Simulation summary

With r²SCANh, we obtain for bismuth iron gallium sulfide (Bi$_{7}$FeGa$_{16}$S$_{32}$) (space group I4, no. 79) a computed band gap E$_{g}$ of 1.75 eV.
Calculations on palladium selenide (Pd$_{3}$Se) (space group Cmcm, no. 63) with r²SCAN+rVV10 yield a computed band gap E$_{g}$ of 0.00 eV.
With r²SCAN+rVV10, we obtain for terbium rhodium antimonide (Tb$_{4}$Rh$_{7}$Sb$_{6}$) (space group Im-3m, no. 229) (remark: 4f levels left out) a computed band gap E$_{g}$ of 0.00 eV.
With r²SCAN+rVV10, we obtain for Ba2BiSbO6 (space group R-3) a computed band gap E$_{g}$ of 2.34 eV.
Calculations on Ga$_{2}$Si$_{2}$O$_{7}$ (space group C2/c, no. 15) with hybrid DFT (HSE06) yield a computed band gap E$_{g}$ of 5.98 eV.
Calculations on strontium zirconium oxide (Sr$_{4}$Zr$_{4}$O$_{11}$) (space group Pm, no. 6) with r²SCAN+rVV10 yield a computed band gap E$_{g}$ of 0.21 eV.
In experiments on Mg2Si (Fm-3m), the band gap is 0.78 eV (0 K). With GW (G0W0 from r²SCAN), we obtain for Mg2Si (space group Fm-3m) (start: r²SCAN) a computed band gap E$_{g}$ of 0.78 eV.
With an optimally tuned hybrid with spin-orbit coupling, we obtain for AgCd2InS4 (space group Pmn21) a computed band gap E$_{g}$ of 2.27 eV.
Measurements on Cd0.25Zn0.75S (alloy, P63mc) find a band gap of 3.2 eV (film, optical absorption). Calculations on CdZn3S4 (space group P-43m) with G0W0 with spin-orbit coupling yield a computed band gap E$_{g}$ of 3.24 eV.
Calculations on Ti2SnO6 (space group P-31m) with DFT (r2SCAN) yield a computed band gap E$_{g}$ of 2.39 eV.
Calculations on potassium gold oxide (KAuO) (space group I4/mmm, no. 139) with hybrid DFT (HSE06) yield a computed band gap E$_{g}$ of 2.76 eV.
In experiments on In2O3 (Ia-3), the band gap is 2.8 eV (cubic). Calculations on bixbyite In$_{2}$O$_{3}$ (space group Ia-3, no. 206) with hybrid DFT (HSE06) yield a computed band gap E$_{g}$ of 2.64 eV.